DFT results

DFT-PBEsol gives Co2FeSi6 [P-3m1] (+1% uniaxial strain parallel to [0001]) a lattice constant a of 3.745 Å, a lattice constant c of 9.342 Å, a density of 5.008 g/cm³, a mean distance to the nearest neighbour of 2.303 Å, a shortest distance from Co to its first shell of neighbours of 2.291 Å and a longest distance from Co to its first shell of neighbours of 2.324 Å.

DFT-PBEsol predicts that KSbO3 [Pnma] has a lattice constant a of 5.626 Å, a lattice constant b of 7.966 Å, a lattice constant c of 5.639 Å, a density of 5.489 g/cm³, a mean distance to the nearest neighbour of 2.134 Å and a shortest distance from Sb to its first shell of neighbours of 1.996 Å.

DFT-PBE predicts that Ta2NbN3 [Cm] (-0.8% biaxial strain in the (001) plane) has a lattice constant a of 7.664 Å, a lattice constant b of 2.931 Å, a lattice constant c of 5.904 Å, a density of 12.71 g/cm³, a mean distance to the nearest neighbour of 2.219 Å and a shortest distance from Ta to its first shell of neighbours of 2.215 Å.

PBE+U gives CoCuCsF5 [C2/c] a lattice constant a of 9.735 Å, a lattice constant b of 10.53 Å, a lattice constant c of 6.734 Å and a β of the conventional cell of 129.6 °.

Experimentally, Nb2Li16N8O (R-3) has a = 5.984 Å (single crystal, single-crystal diffraction). DFT-PBE predicts that Nb2Li16N8O [R-3] has a lattice constant a of 5.974 Å, a lattice constant c of 25.44 Å, a density of 2.692 g/cm³, a mean distance to the nearest neighbour of 2.011 Å, a shortest distance from O to its first shell of neighbours of 1.968 Å and a longest distance from O to its first shell of neighbours of 2.040 Å.

DFT-r2SCAN predicts that MoWN2 [Pmm2] has a lattice constant a of 2.860 Å, a lattice constant b of 2.872 Å, a lattice constant c of 4.967 Å, a density of 12.53 g/cm³, a mean distance to the nearest neighbour of 2.171 Å and a shortest distance from W to its first shell of neighbours of 2.154 Å.

DFT-PBE gives MoHfN2 [P-6m2] (ε_biax = +2% in the (0001) plane) a lattice constant a of 3.065 Å, a lattice constant c of 5.474 Å, a density of 11.28 g/cm³, a mean distance to the nearest neighbour of 2.221 Å, a shortest distance from Hf to its first shell of neighbours of 2.271 Å and a longest distance from Hf to its first shell of neighbours of 2.271 Å.

DFT-PBEsol gives AlSc2BN4 [P3m1] (at 8 GPa) a lattice constant a of 3.162 Å, a lattice constant c of 9.994 Å, a density of 3.526 g/cm³ and a mean distance to the nearest neighbour of 1.791 Å.

DFT-PBEsol gives Cd2SSe [R3m] (ε_biax = -3% in the (0001) plane) a lattice constant a of 4.086 Å, a lattice constant c of 21.25 Å, a density of 5.447 g/cm³, a mean distance to the nearest neighbour of 2.531 Å, a shortest distance from Cd to its first shell of neighbours of 2.506 Å and a longest distance from Cd to its first shell of neighbours of 2.619 Å.

DFT-PBEsol predicts that Ba2TiPbO6 [P4/mmm] has a lattice constant a of 4.144 Å, a lattice constant c of 8.231 Å, a density of 7.349 g/cm³ and a mean distance to the nearest neighbour of 2.175 Å.

In the lab, Ni4N (Pm-3m) shows a = 3.72 Å (cubic, Fe4N type). DFT-PBE predicts that cubic Ni4N has a lattice constant a of 3.730 Å, a density of 7.960 g/cm³ and a mean distance to the nearest neighbour of 2.020 Å.

DFT-PBE gives ZnCdO2 [Pmc21] (+3% uniaxial strain parallel to [001]) a lattice constant a of 3.400 Å, a lattice constant b of 5.977 Å, a lattice constant c of 5.727 Å, a density of 5.986 g/cm³, a mean distance to the nearest neighbour of 2.059 Å and a shortest distance from O to its first shell of neighbours of 1.999 Å.